DFT results

compound & space group & case & functional & remark & highest-frequency Γ mode without LO–TO splitting [cm⁻¹] & measured \\
\hline
Ga5N4As & Imm2 & - & DFT-r2SCAN & without LO-TO splitting & 652 & - \\
B11 TiAu & - & [001] axis strained by +2.4%, remaining dimensions unchanged & DFT-r2SCAN & without LO-TO splitting & 276 & - \\
In₅AlSb₆ & Pmm2, No. 25 & - & DFT-PBEsol & without LO-TO splitting & 296 & - \\
Ca2PdAu & Fm-3m & +1% biaxial strain in the (110) plane & DFT-r2SCAN & without LO-TO splitting & 213 & - \\
MgCdInBi & Pmmm, No. 47 & -0.8% uniaxial deformation along [001] & DFT-r2SCAN & without LO-TO splitting & 169 & - \\
Rb₂LiIrCl₆ & I4/m, No. 87 & - & DFT (LDA) & without LO-TO splitting & 354 & - \\
BaIn₂H₂ & P3̄m1, No. 164 & - & HSEsol & without LO-TO splitting & 1280 & - \\
Pb3CdS2Se2 & R3m & - & DFT (LDA) & without LO-TO splitting & 232 & - \\
Co2MnSb & Fm-3m & on the lattice of Co2MnGa & DFT-r2SCAN & without LO-TO splitting & 322 & - \\
RbMgN₃O₆ & R3, No. 146 & - & DFT-PBEsol & without LO-TO splitting & 1386 & - \\
SnGe3Si6 & Imm2 & +1.5% biaxial strain in the (100) plane & GFN1-xTB (tight binding) & without LO-TO splitting & 416 & - \\
La₃In₂ & Immm, No. 71 & (010) biaxial strain, ε = -3.6% & DFT-r2SCAN & without LO-TO splitting & 154 & - \\
MgSc₂GeO₆ & R3, No. 146 & - & SevenNet-0+D3(BJ) (machine-learned potential) & without LO-TO splitting & 655 & - \\
LiHfIrGe & F4̄3m, No. 216 & at the lattice parameters of LiHfIrSi & DFT-PBEsol & without LO-TO splitting & 415 & - \\
InGeTe₂ & R3̄m, No. 166 & under biaxial strain of +3% in the (0001) plane, other dimensions fixed & PET-OMAD-S (machine-learned potential) & without LO-TO splitting & 137 & - \\
SrCa₂O₃ & P3̄m1, No. 164 & under an applied pressure of 12 GPa & DFT-r2SCAN & without LO-TO splitting & 555 & - \\
chalcopyrite ZnGeP2 & I-42d & +3.38% shear strain between [100] and [001] & r²SCAN+D3(BJ) & without LO-TO splitting & 404 & unstrained ZnGeP2 (I-42d): highest zone-centre phonon = 399 cm⁻¹ (optical phonon spectroscopy) \\
FeCuP & P4/nmm, No. 129 & - & DFT-r2SCAN & without LO-TO splitting & 425 & - \\
Sn₃Si₁₁ & I4̄m2, No. 119 & - & DFT-PBEsol & without LO-TO splitting & 470 & - \\
Pt2Cu2AsPS4 & Cm & at 12 GPa & DFT-r2SCAN & without LO-TO splitting & 484 & - \\
RhPdZnAl & P4mm & +3% uniaxial strain along [110], other dimensions held & PET-MAD-S 1.6 (machine-learned potential) & without LO-TO splitting & 316 & - \\
LaHf₂Hg₃In₆ & C2/m, No. 12 & - & DFT-r2SCAN & without LO-TO splitting & 183 & - \\
CaCu2GeS4 & I222 & - & DFT-HSE06 & without LO-TO splitting & 401 & - \\
LaYRu₂Co₂B₄ & C222, No. 21 & -0.75% uniaxial deformation along [100] & DFT-PBEsol & without LO-TO splitting & 725 & - \\
ReAlB4 & P6/mmm & - & DFT-HSE06 & without LO-TO splitting & 917 & - \\
Ca6InGaO2 & Fm-3m & at 2 GPa & MACE-MPA-0 (machine-learned potential) & without LO-TO splitting & 311 & - \\
K₂NaLiSSe & Pmm2, No. 25 & (100) biaxial strain, ε = -0.5% & DFT-PBEsol & without LO-TO splitting & 301 & - \\
Ta₄WV & P4/mmm, No. 123 & - & PET-OMat-S (machine-learned potential) & without LO-TO splitting & 201 & - \\
CaBiO3 & R3 & at 5 GPa & DFT-PBEsol & without LO-TO splitting & 603 & - \\
HfNH & F4̄3m, No. 216 & - & DFT-r2SCAN & without LO-TO splitting & 1205 & - \\
Nb₂MoRu₄Rh & P4/mmm, No. 123 & - & DFT-PBEsol & without LO-TO splitting & 253 & - \\
LaAuGa₆ & P4/mmm, No. 123 & under an applied pressure of 10 GPa & DFT-PBEsol & without LO-TO splitting & 297 & - \\